DFT results

compound; symmetry; system; theory; remark; formation enthalpy [eV atom⁻¹]; lab value
PtP2SnSe6; C2; atomically thin sheet, 1 layer; LDA; doubtful: it includes the strain energy of another functional's geometry; -0.08; -
ordered Hf0.5Ti0.5O2; P2/c; -; r²SCAN; doubtful: it includes the strain energy of another functional's geometry; -3.53; HfTiO4 (orthorhombic alpha-PbO2 type, disordered, Pbcn): formation enthalpy = -2034 kJ/mol (powder, 298 K, oxide-melt solution calorimetry with tabulated oxide enthalpies)
Hf4N3; I4/mmm; -; GGA-PBEsol; -; -1.71; -
molybdenum diarsenide; C2/m; -; GGA-PBEsol; -; -0.31; -
AlIn2Ga5As8; I-4m2; -; PET-MAD-S 1.6 (machine-learned potential); -; -0.43; -
PdTa2Se5; Cmcm; atomically thin sheet, 1 layer; PBE+D3(BJ); -; -0.56; -
MgZnO2; R-3m; -; r²SCAN; -; -2.25; -
Al3Ga3As4Sb2; Cm; -; GGA-PBE; -; -0.31; -